{"formula": "Rb2PbS2", "sg": "P21/c", "xc": "r2SCANh", "E_form [eV/atom]": -1.06}
{"formula": "ordered Hg0.75Zn0.25Te", "sg": "I-42m", "xc": "r2SCAN+rVV10", "E_form [eV/atom]": -0.25}
{"formula": "KCa5Mg5AlSi12O36", "sg": "C2", "case": "(110) surface", "xc": "DFT-r2SCAN", "E_surf [J/m^2]": 1.11}
{"formula": "AgMg2GaS4", "sg": "I-42m", "xc": "DFT-r2SCAN", "B0 [GPa]": 63}
{"formula": "Heusler Pd2MnGe", "sg": "Fm-3m", "xc": "DFT-r2SCAN", "modulus of elasticity in shear [GPa]": 23, "Young's modulus E [GPa]": 66}
{"formula": "Cd3In2Se6", "sg": "R3", "xc": "r2SCAN+rVV10", "volume per atom [Å³ per atom]": 28.8}
{"formula": "Al4C2SeS", "sg": "I-4", "xc": "AFQMC on the volume (with the RPA's size correction and r2SCAN's curve)", "auxiliary-field QMC bulk modulus B [GPa]": 113.7, "AFQMC atomic volume [Å³ per atom]": 15.85}
{"formula": "sibirskite (CaBO2(OH))", "case": "(001) face", "xc": "DFT-r2SCAN", "E_surf [J/m^2]": 0.65}
{"formula": "Cr4AlGeC2", "sg": "P-6m2", "xc": "DFT-r2SCAN", "modulus of elasticity in shear [GPa]": 112, "Young's modulus E [GPa]": 275}
{"formula": "RbN2", "sg": "Immm", "case": "(010) face", "xc": "DFT-r2SCAN", "E_surf [J/m^2]": 0.22}
{"formula": "Zr6PtBi2", "sg": "P-62m", "xc": "DFT-r2SCAN", "E_form [eV/atom]": -0.61}
{"formula": "Pb2ZrTiO6", "sg": "P4mm", "xc": "DFT-r2SCAN", "ρ_calc [g/cc]": 7.83, "formation energy with respect to competing phases [meV per atom]": 19, "cohesive energy (E_coh) [eV/atom]": 5.91}
{"formula": "orthorhombic BaSi2", "sg": "Pnma", "case": "(210) surface", "xc": "DFT-r2SCAN", "E_surf [J/m^2]": 0.48}
{"formula": "NaLiB2N2H10", "sg": "P-1", "xc": "diffusion Monte Carlo on cohesion (with LDA's fixed nodes, against r2SCAN)", "diffusion Monte Carlo correction to the cohesive energy [eV/atom]": 0.03}
{"formula": "BaFe2P2", "sg": "I4/mmm", "xc": "DFT-r2SCAN", "magnetic moment [μB per atom]": 0.00}
{"formula": "Zr5Co4Ni", "sg": "P4/mmm", "case": "(101) face", "xc": "DFT-r2SCAN", "E_surf [J/m^2]": 2.32}
{"formula": "NaZn2GaSe4", "sg": "I-42m", "xc": "r2SCAN+rVV10", "E_form [eV/atom]": -0.86}
{"formula": "Ba2MgO3", "sg": "Fddd", "case": "(103) face", "xc": "DFT-r2SCAN", "E_surf [J/m^2]": 0.13}
{"formula": "LaBO3", "sg": "Pnma", "xc": "derived from the RPA on formation and cohesion (on r2SCAN's orbitals)", "ΔEf per O atom (RPA) [eV]": -5.55}
{"formula": "Ra2Cu2O5", "sg": "Pna21", "xc": "r2SCAN+U+rVV10", "ρ_calc [g/cc]": 7.07, "formation energy with respect to competing phases [meV per atom]": 37}
{"formula": "Nb3Co4B7", "sg": "Cmcm", "xc": "r2SCAN+rVV10", "volume per atom [Å³ per atom]": 9.2, "experiment": "volume = 9.40 Å³/atom (diffraction)"}
{"formula": "Ca5V3O12", "sg": "Pnma", "xc": "r2SCAN+U", "remark": "the magnetic order is undecided", "magnetic moment [μB per atom]": 0.05}
{"formula": "FeNi4Zn3", "sg": "P4/mmm", "xc": "DFT-r2SCAN", "modulus of elasticity in shear [GPa]": 61, "Young's modulus E [GPa]": 163}
{"formula": "BiScO3", "sg": "R3c", "xc": "DFT-HSE06", "calculated Eg [eV]": 4.24}